Calculated properties

## NdZnPO (R$\bar{3}$m)
BEEF-vdW results
net moment: 0.75 μB/atom
experiment: saturation moment per atom = 0.42 μB (trigonal rhombohedral bilayer triangular lattice, single crystal, in a saturating field, magnetization)

## HfTi$_{2}$B$_{4}$ (Immm)
HSE06 results
density of states within about 0.2 eV of the Fermi level: 0.217 states/eV per atom
shear modulus (Hill average): 235.1 GPa
Young's modulus (Hill average): 531.8 GPa
Poisson's ratio (Hill average): 0.131
longitudinal speed of sound in a polycrystal: 8.673 km/s
transverse speed of sound in a polycrystal: 5.652 km/s

## La$_{2}$CrAlO$_{6}$ (P4/mmm)
r2SCAN results
remark: not the ground state
calculated band gap: 1.87 eV

## oxammite (C$_{2}$H$_{10}$N$_{2}$O$_{5}$)
r²SCAN+D3(BJ) results
remark: doubtful
hole mass (harmonic mean over directions): 4.622 m_e

## BeCd$_{3}$TeS$_{3}$ (Amm2)
PET-OMAD-S+D3(BJ) (machine-learned potential) results
bulk modulus: 64 GPa

## C10H4O2Se4 (P-1)
r²SCAN+D3(BJ) results
remark: doubtful: the cell isn't fully relaxed
calculated smallest direct gap: 0.776 eV

## Ra$_{2}$LaOsO$_{6}$ (Fm$\bar{3}$m)
MS1 results
largest spin moment on one atom: 2.099 μB
median energy of the optical transitions: 7.382 eV

## Ga3AlPAs3 (P3m1), +1% biaxial strain in the (10-10) plane
r2SCAN results
volume: 22.5 Å³/atom

## KAlZr$_{2}$O$_{6}$ (Pmmm)
rSCAN results
calculated smallest direct gap: 2.839 eV

## HgMnSeTe (P3m1)
r2SCAN results
energy of formation: -0.43 eV/atom

## AuInO$_{2}$ (P6$_{3}$/mmc)
MACE-MPA-0 (machine-learned potential) results
volume: 15.6 Å³/atom

## HfNiGa (P-62m), +1.5% biaxial strain in the (0001) plane
PET-OMat-S (machine-learned potential) results
energy relative to the unstrained cell: 2.558 meV/atom
mean in-plane stress, positive in tension: 1.841 GPa

## ZrTaPt$_{8}$ (Cmmm)
r2SCAN results
volume: 16.0 Å³/atom

## Cs3KRb2O6 (Imm2), +1.2% biaxial strain in the (001) plane
r2SCAN results
volume: 24.4 Å³/atom

## RuIrCo (Pmm2)
PBEsol+DMFT results
largest lasting moment of a d shell in the paramagnet: 0.524 μB
largest instantaneous moment of a d shell: 1.595 μB
mass enhancement of the quasiparticles: 1.489

## Hf$_{4}$CoNi$_{3}$Ge$_{4}$ (I$\bar{4}$2m)
vdW-DF-cx results
density of states within about 0.4 eV of the Fermi level: 0.632 states/eV per atom

## UReB$_{3}$ (P6$_{3}$/mmc), +1.6% strain applied along the [11$\bar{2}$0] axis
PBEsol results
density of states within about 0.2 eV of the Fermi level: 0.720 states/eV per atom
energy relative to the unstrained cell: 4.751 meV/atom
uniaxial stress, positive in tension: 8.223 GPa

## LaAuSn (P63mc)
LDA results
remark: doubtful: the average over energy may be far from the value at the Fermi level itself, and can even change the other way
density of states within about 0.2 eV of the Fermi level: 0.219 states/eV per atom

## Rb$_{3}$KHg$_{2}$Pb$_{2}$ (Pm)
r2SCAN results
volume: 42.0 Å³/atom

## W$_{2}$CrMn (Fm$\bar{3}$m)
SevenNet-l3i5 (machine-learned potential) results
lowest optical phonon at the zone centre (negative if imaginary): 108.1 cm⁻¹

## Mg2SnSiN4 (I-42m)
PBEsol results
onset of strong absorption (10 per μm): 3.352 eV
reflectance at 589 nm: 19.84 %
refractive index at 589 nm: 2.599
extinction coefficient at 589 nm: 0.122
refractive index at 193 nm: 2.441
extinction coefficient at 193 nm: 1.160

## InNi$_{4}$Ga$_{3}$ (R$\bar{3}$m)
PBEsol results
density of states within about 0.2 eV of the Fermi level: 0.445 states/eV per atom

## SC16 gallium monoarsenide, -1.5% strain applied along the [111] axis
rSCAN results
volume: 21.0 Å³/atom
experiment: unstrained GaAs (F-43m): volume = 22.59 Å³/atom (diffraction)

## Ba$_{2}$IrAl (R3m)
r2SCAN results
bulk modulus: 20 GPa